Simulation summary

Compound  Space group  System  Method  Remark  Result  observed
α-cadmium sulfate  Pmn2$_1$  neutral Cd vacancy (V$_\text{Cd}$), supercell size: 24 atoms  DFT-LDA  -  theoretical widest DOS gap near the Fermi level E$_F$ 3.382 eV; theoretical ε(lowest unoccupied) − ε(highest occupied) 0.000 eV  -
Mo$_3$WS$_3$Se$_5$  P3m1  neutral S vacancy (V$_\text{S}$) (site 1 of 3), supercell size: 36 atoms  GFN1-xTB (tight binding)  -  theoretical widest DOS gap near the Fermi level E$_F$ 0.679 eV; theoretical ε(lowest unoccupied) − ε(highest occupied) 0.679 eV  -
silicon carbide  Cm  Ga dopant on a Si site (Ga$_\text{Si}$) (site 6 of 6), substitution level 1/12  r²SCAN  doubtful: the moment doesn't fit the electron count, so bands are partly filled on this k-mesh  theoretical widest DOS gap near the Fermi level E$_F$ 0.741 eV; theoretical ε(lowest unoccupied) − ε(highest occupied) 0.000 eV  undoped SiC (4H, P63mc): band gap = 3.2 eV (scanning tunnelling spectroscopy)
tetragonal SrTiO3  I4/mcm  neutral O vacancy (4-fold site), 40-atom cell  B3LYP  doubtful: the moment doesn't fit the electron count, so bands are partly filled on this k-mesh  theoretical widest DOS gap near the Fermi level E$_F$ 2.993 eV; theoretical ε(lowest unoccupied) − ε(highest occupied) 0.000 eV; total spin magnetic moment of the cell 0.999 μ_B; maximum local spin moment 0.200 μ_B  undoped SrTiO3 (perovskite, I4/mcm): band gap = 3.22 eV (single crystal, 8 K, photoluminescence)
zinc metavanadate  C2  Hf dopant on a vanadium site (Hf$_\text{V}$), substitution level 1/8  GGA-PBE  -  theoretical widest DOS gap near the Fermi level E$_F$ 2.398 eV; theoretical ε(lowest unoccupied) − ε(highest occupied) 0.052 eV  undoped ZnV2O6 (C2/m): band gap = 2.09 eV (powder, diffuse reflectance)
Ge3Si3N8  Imm2  Al substituting for Ge (4-fold site), 1 in 6  GGA-PBEsol  -  theoretical widest DOS gap near the Fermi level E$_F$ 2.095 eV; theoretical ε(lowest unoccupied) − ε(highest occupied) 0.000 eV  -
KRbAu2  Fm-3m  neutral Rb-on-K antisite, 32-atom cell  PBE0  doubtful: the run may have ended in a false, metastable or unconverged electronic or spin state  theoretical widest DOS gap near the Fermi level E$_F$ 0.918 eV; theoretical ε(lowest unoccupied) − ε(highest occupied) 0.918 eV  -
Al$_2$SrB$_2$O$_7$  R32  -  HSE06@PBE  -  theoretical widest DOS gap near the Fermi level E$_F$ 6.429 eV; theoretical ε(lowest unoccupied) − ε(highest occupied) 6.429 eV  -
magnesium oxide  P4$_2$/mnm  Cu dopant on a Mg site (Cu$_\text{Mg}$), substitution level 1/16  DFT-LDA  -  theoretical widest DOS gap near the Fermi level E$_F$ 1.985 eV; theoretical ε(lowest unoccupied) − ε(highest occupied) 0.000 eV  undoped MgO (phase not stated): band gap = 7.8 eV (bulk value, approximate)
Mg$_2$Br$_3$I  P3m1  Cu dopant on a Mg site (Cu$_\text{Mg}$) (next to 6 Br), substitution level 1/8  PBE+D3(BJ)  doubtful: the moment doesn't fit the electron count, so bands are partly filled on this k-mesh  theoretical widest DOS gap near the Fermi level E$_F$ 3.163 eV; theoretical ε(lowest unoccupied) − ε(highest occupied) 0.000 eV  -
SnZrBa$_2$O$_6$  P4/mmm  neutral interstitial Zr (Zr$_\text{i}$), supercell size: 30 atoms  HSE06@PBE  -  theoretical widest DOS gap near the Fermi level E$_F$ 2.251 eV; theoretical ε(lowest unoccupied) − ε(highest occupied) 1.036 eV  undoped BaZr0.5Sn0.5O3 (alloy, Pm-3m): band gap = 4.2 eV (UV-vis diffuse reflectance at room temperature)
Bi2O2S  I4/mmm  P substituting for O, 1 in 10  GGA-PBE  -  theoretical widest DOS gap near the Fermi level E$_F$ 0.446 eV; theoretical ε(lowest unoccupied) − ε(highest occupied) 0.000 eV  -